Calculations on the ilmenite-type ZnSnO3(0001) surface (4.8 Å film) with DFT (PBE) yield an ionisation energy of 6.7 eV. Calculations on a sheet of tungsten sulfide (WS2) (P63/mmc, hexagonal) (1 layer) with MS2 yield an ionisation energy of 5.8 eV. In experiments on WS2 (R3m), the ionisation energy is 5.74 eV (film, 1 layer). Calculations on the rock-salt ZrN(001) surface (15.9 Å film) with optB86b-vdW yield a mean density of states in a window of roughly ±0.2 eV centred on E_F of 0.356 states/eV per atom. With DFT (PBEsol), we obtain for an Au dopant on a Pd site (Au_Pd) in cesium palladium fluoride (Cs2PdF6) (Fm-3m, cubic) (1 in 4) a total magnetization of the cell of 1 μB and a largest atomic spin magnetic moment of 0.419 μB. With DFT (PBE), we obtain for Hf3Si3N8 (P-6) a volumetric mass density of 6.342 g cm⁻³, a mean distance to the closest neighbouring atom of 1.837 angstrom, a lattice constant a of 8.360 angstrom, a c lattice constant of 3.165 angstrom and an average distance between Hf and its 4 nearest neighbours of 2.028 angstrom. Calculations on the (110) facet of cesium potassium telluride (CsKTe3) (Cmc21, orthorhombic) (6.9 Å film) with DFT (PBE) yield a CBM depth below vacuum of 3.2 eV. With DFT (r2SCAN), we obtain for a sheet of Ge2NBr (Pmn21, orthorhombic) (1 layer) (remark: doubtful: it includes the strain energy of another functional's geometry) a formation energy per atom of 0.0 eV/atom. With PBE0@PBE, we obtain for the (11-20) surface of MgZnO2 (R-3m) (7.5 Å film) an ionisation energy of 6.5 eV. Calculations on the CuPt-ordered Ga0.5Al0.5As(11-20) surface (R3m, rhombohedral) (18.0 Å film) with HSE06@PBE yield a calculated energy band gap of 1.5 eV. Calculations on a (110) film of lanthanum carbide (LaC2) (about 14 Å thick, with Sr for the outermost La) with DFT (r2SCAN) yield a work function Φ of 2.3 eV. Calculations on a Cl dopant on a Se site (Cl_Se) (site 2 of 2) in ordered MoSe0.5Te1.5 (P3m1, trigonal) (12.5% Cl) with PBEsol0 yield a total magnetization of the cell of 1 μB and a largest atomic spin magnetic moment of 0.782 μB. Calculations on Pb4S3Se (R-3m) with DFT (LDA) yield a calculated energy band gap of 0.0 eV. Calculations on LuScY2O6 (Cm) with MACE-MPA-0 (machine-learned potential) yield a formation energy per atom of -3.6 eV/atom. Calculations on the (100) facet of copper thallium telluride (Cu2TlTe2) (I4/mmm, tetragonal) (3.9 Å film) with DFT (PBEsol) yield a surface energy per unit area of 0.3 J/m2. Calculations on the tetragonal MoSi2(001) surface (7.8 Å film) with PET-OMAD-S (machine-learned potential) yield a surface energy per unit area of 2.4 J/m2. With DFT (PBEsol), we obtain for the Ga3P2As(110) surface (Cmc21, orthorhombic) (11.4 Å film) a mean distance to the closest neighbouring atom of 2.344 angstrom, an extent of the slab's atomic coordinates along the surface normal of 10.89 angstrom and a shortest nearest-neighbor distance of 2.285 angstrom. With DFT (PBE), we obtain for Sn2Pb6Se5TeS2 (Pm) (remark: doubtful: it includes the strain energy of another functional's geometry) a formation energy per atom of -0.5 eV/atom. With HSE06@PBE, we obtain for a sheet of HfSSe (P3m1) (3 layers) (remark: doubtful) an ionisation energy of 6.1 eV. With DFT (PBEsol), we obtain for a neutral Te monovacancy (V_Te) (next to 2 La and 4 Te) in a sheet of lanthanum yttrium telluride (LaYTe6) (32-atom cell) a z_max − z_min of the atomic positions of 9.278 angstrom, an avg. 1NN radial relaxation around the defect (+ outward, − inward) of 0.000 angstrom and a displacement d_max of the most displaced host atom of 0.055 angstrom. Calculations on cadmium zinc lead oxide (CdZnPbO4) (Pmma, orthorhombic) with DFT (r2SCAN) yield a V/N of 14 Å3/atom. Calculations on cubic perovskite CsHgF3 (Pm-3m) with DFT (PBE) yield a lattice constant a of 4.672 angstrom. When it is measured, a = 4.57 Å (cubic perovskite). With DFT (PBEsol), we obtain for a neutral Al-on-W antisite (next to 8 Al and 4 Ni) in W2NiAl5 (P4/mmm) (32-atom cell) (remark: doubtful) a total magnetization of the cell of 0.002 μB. Calculations on the (10-10) facet of aluminum nitride (AlN) (13.6 Å film) with DFT (r2SCAN) yield a surface energy per unit area of 2.4 J/m2. Calculations on a neutral Te monovacancy (V_Te) (site 3 of 4) in ordered Mo0.5W0.5Te2 (P-1, triclinic) (24-atom cell, from the pure elements) with rev-vdW-DF2 (remark: doubtful: it includes the strain energy of another functional's geometry) yield a formation energy of 3.2 eV. Calculations on WGeSi (I4mm) with AM05 yield a mean density of states in a window of roughly ±0.2 eV centred on E_F of 0.165 states/eV per atom and a mean Fermi velocity ⟨v_F⟩ of 4.834 10⁵ m/s. With hybrid DFT (HSE06), we obtain for an Al dopant on a Ti site (Al_Ti) (site 1 of 2) in hafnium zirconium titanium oxide (HfZrTi2O8) (Cm, monoclinic) (1 in 6) a calculated largest E_g near the Fermi energy of 3.330 eV, a calculated HOMO-LUMO gap of 0.457 eV, a total magnetization of the cell of 1 μB and a largest atomic spin magnetic moment of 0.282 μB. Calculations on a N dopant on an O site (N_O) (site 2 of 3) in aluminum oxide (Al2O3) (R3m, rhombohedral) (under -2% of biaxial strain in the (0001) plane, 16.7% N) with PBE+D2 yield a total magnetization of the cell of 0.997 μB and a largest atomic spin magnetic moment of 0.456 μB. Calculations on a neutral vacancy (V_Cu) in Cu (27-atom cell, from the pure elements) with PBE+U (remark: doubtful: it includes the strain energy of another functional's geometry) yield a formation energy of 0.7 eV. Experimentally, Cu (Fm-3m) has a vacancy formation energy of 1.17 eV (formation entropy assumed 1.5k, dilatometry and X-ray diffraction). Calculations on the ordered TiGe0.5Si1.5(100) surface (C2, monoclinic) (8.5 Å film) with DFT (PBE) yield a calculated energy band gap of 0.0 eV. Calculations on the CdHgSSe(11-20) surface (R3m, rhombohedral) (4.2 Å film) with DFT (r2SCAN) yield a mean distance to the closest neighbouring atom of 2.504 angstrom, an extent of the slab's atomic coordinates along the surface normal of 2.697 angstrom and a shortest nearest-neighbor distance of 2.463 angstrom. With DFT (PBEsol), we obtain for ordered Mo0.75W0.25 (Fm-3m, cubic) a V/N of 15 Å3/atom. Calculations on the ordered Na0.75Li0.25S(11-20) surface (P-6m2, hexagonal) (6.5 Å film) with SevenNet-l3i5 (machine-learned potential) yield a surface energy per unit area of 0.3 J/m2.